crystal & space group & system & method & remark & mean atomic volume [A^3/atom] & experiment \\
\hline
orthorhombic ordered BaSi$_{1.5}$Ge$_{0.5}$ & Imm2, orthorhombic & - & DFT-PBEsol & - & 25.4 & - \\
monoclinic Li$_{2}$HfMoO$_{6}$ & C2, monoclinic & -1.6% biaxial strain in the (010) plane & PET-OMAD-S (machine-learned potential) & - & 11.7 & - \\
WP2 & Cmc21 & -1.2% biaxial strain in the (001) plane & PET-MAD-S 1.6 (machine-learned potential) & - & 14.6 & unstrained WP2 (Cmc21): volume 14.64 Å³/atom (diffraction) \\
monoclinic CoNi$_{2}$Cu$_{3}$Sn$_{2}$ & Pm, monoclinic & +3% uniaxial strain along [100] & DFT (r2SCAN) & - & 13.2 & - \\
Gd2Cu6As2P3 & I4/mmm & - & PBE+U & - & 16.3 & - \\
trigonal GeO$_{2}$ & P3$_{2}$21, trigonal & at 9 GPa & PET-OMAD-S (machine-learned potential) & - & 11.4 & GeO2 (P3221) at ambient pressure: volume 13.53 Å³/atom (diffraction) \\
layered α-LiAlO$_{2}$ & - & -0.5% uniaxial strain along [0001] & DFT-PBEsol & - & 8.0 & unstrained LiAlO2 (P41212): volume 10.43 Å³/atom (345 K, diffraction) \\
trigonal YMoSe$_{3}$ & P3m1, trigonal & -0.75% uniaxial strain along [11-20] & PBE+D3(BJ) & - & 25.6 & - \\
trigonal Al$_{8}$Te$_{4}$Se$_{3}$S & P3m1, trigonal & - & PBE+D3(BJ) & - & 26.9 & - \\
trigonal Ge$_{2}$Sc$_{2}$Te$_{5}$ & P$\bar{3}$m1, trigonal & -1% biaxial strain in the (0001) plane & DFT (LDA) & - & 26.2 & - \\
ScGe2SbTe5 & P3m1 & +1% biaxial strain in the (0001) plane & rev-vdW-DF2 & - & 29.5 & - \\
monoclinic TiTaRu$_{2}$ & P2/m, monoclinic & - & DFT (LDA) & - & 14.9 & - \\
tetragonal Ba$_{2}$SrTi$_{3}$O$_{9}$ & P4mm, tetragonal & -0.8% biaxial strain in the (001) plane & rigid-ion Morse (force field) & doubtful & 12.5 & - \\
orthorhombic BaGe & Cmcm, orthorhombic & +1% uniaxial strain along [100] & PET-MAD-S 1.6 (machine-learned potential) & - & 33.3 & unstrained BaGe (Cmcm): volume 32.45 Å³/atom (diffraction) \\
BN & F-43m & at 6 GPa & MS2 & - & 5.8 & BN (F-43m) at ambient pressure: volume 5.91 Å³/atom (diffraction) \\
tetragonal Fe$_{2}$Co$_{3}$Ni$_{3}$ & P$\bar{4}$m2, tetragonal & -2% biaxial strain in the (001) plane & PET-OMat-S (machine-learned potential) & - & 10.8 & - \\
tetragonal WRu & P4/mmm, tetragonal & - & PET-OMat-S (machine-learned potential) & - & 15.0 & - \\
Co4InGa & P-6m2 & - & MACE-MPA-0 (machine-learned potential) & - & 13.0 & - \\
cubic Cr$_{6}$SiAs & Pm$\bar{3}$, cubic & - & DFT-PBE & doubtful & 11.7 & - \\
monoclinic ordered Ta$_{0.2}$Nb$_{0.8}$P & C2/m, monoclinic & - & MACE-MPA-0 (machine-learned potential) & - & 16.1 & - \\
rhombohedral Li$_{2}$AgGe & R$\bar{3}$m, rhombohedral & at 3 GPa & DFT (r2SCAN) & - & 14.5 & Li2AgGe (R-3m) at ambient pressure: volume 15.20 Å³/atom (150 K, diffraction) \\
monoclinic Cu$_{2}$InGaO$_{4}$ & C2/m, monoclinic & at 5 GPa & MACE-MPA-0 (machine-learned potential) & - & 12.4 & - \\
rhombohedral MoRh & R$\bar{3}$m, rhombohedral & +1% biaxial strain in the (0001) plane & PET-OMAD-S (machine-learned potential) & - & 14.5 & - \\
tetragonal CaCu$_{2}$Si$_{2}$ & I4/mmm, tetragonal & - & DFT-PBE & - & 16.6 & volume 16.32 Å³/atom (diffraction) \\